HSE06 predicts that cubic WIrCoCu (space group F$\bar{4}$3m, cubic) (at 6 GPa) has a near-Fermi-level density of states (DOS, window half-width ≈ 0.2 eV) of 0.416 states/eV per atom, a DOS spin polarization near E$_{F}$ of 70.64 % and a largest on-site spin moment of 1.673 μ_B.

r²SCAN+rVV10 gives trigonal Ti$_{3}$Sn$_{2}$S$_{3}$Se$_{7}$ (space group P3m1, trigonal) (on the lattice of Hf3Sn2S3Se7) a ⟨d$_{NN}$⟩ of 2.594 angstrom and an average distance from the Ti site to its 6 nearest neighbors of 2.553 angstrom.

r2SCAN gives CaNb2O6 (space group C2/m) a V/N of 13.8 A^3/atom. As measured, CaNb2O6 (Pbcn) has a volume of 12.41 Å³/atom (diffraction).

r2SCAN gives InGa4PAs4 (space group R3m) (at 2 GPa) a V/N of 22.8 A^3/atom.

r²SCAN+D4 predicts that orthorhombic ordered AlSb$_{0.25}$As$_{0.75}$ (space group Amm2, orthorhombic) (remark: doubtful) has a CBM effective mass of 0.30 m_0.

r2SCAN gives monoclinic Fe$_{6}$CoNi$_{5}$ (space group P2/m, monoclinic) (at 6 GPa) a near-Fermi-level density of states (DOS, window half-width ≈ 0.4 eV) of 0.641 states/eV per atom, a DOS spin polarization near E$_{F}$ of -58.36 % and a largest on-site spin moment of 2.806 μ_B.

PBEsol predicts that Y5Ga4 (space group C2/m) (on the lattice of La5Ga4) has a near-Fermi-level density of states (DOS, window half-width ≈ 0.2 eV) of 0.884 states/eV per atom.

PET-OMat-S (machine-learned potential) gives trigonal Cd$_{2}$Mg$_{4}$Se$_{3}$Te$_{3}$ (space group P3m1, trigonal) a lowest ω$_{opt}$(Γ) (< 0 if imaginary) of 20.83 cm^-1.

MS2 predicts that BeCu2GeS4 (space group I-4) (remark: doubtful) has a CBM effective mass of 0.44 m_0.

GLLB-SC predicts that Zr2N2O (space group I4/mmm) (+2% biaxial strain in the (100) plane) (remark: doubtful) has a CBM effective mass of 0.45 m_0.

r2SCAN predicts that orthorhombic Y$_{2}$TaN$_{3}$O (space group Immm, orthorhombic) has a V/N of 13.6 A^3/atom.

HSE06 predicts that tetragonal Tl$_{2}$InBr$_{4}$Cl (space group I4mm, tetragonal) (remark: doubtful: it relaxed to a cell whose proportions differ from the given one's by over 8%) has an E$_{f}$ of -1.03 eV atom⁻¹.

TM predicts that tetragonal SrCuIn$_{3}$ (space group I4mm, tetragonal) has a calculated bandgap of 0.00 eV.

LDA gives tetragonal Ti$_{2}$Nb$_{3}$Ru$_{5}$ (space group P4/mmm, tetragonal) a near-Fermi-level density of states (DOS, window half-width ≈ 0.2 eV) of 0.945 states/eV per atom.

PBEsol predicts that tetragonal Ni$_{7}$SiAs$_{2}$ (space group I4/mmm, tetragonal) has a V/N of 12.0 A^3/atom.

HSE06 gives rhombohedral BaIn$_{2}$SnO$_{6}$ (space group R$\bar{3}$, rhombohedral) (on the lattice of SrIn2SnO6) (remark: doubtful) a hole effective mass (harmonic mean over directions) of 1.907 m_0.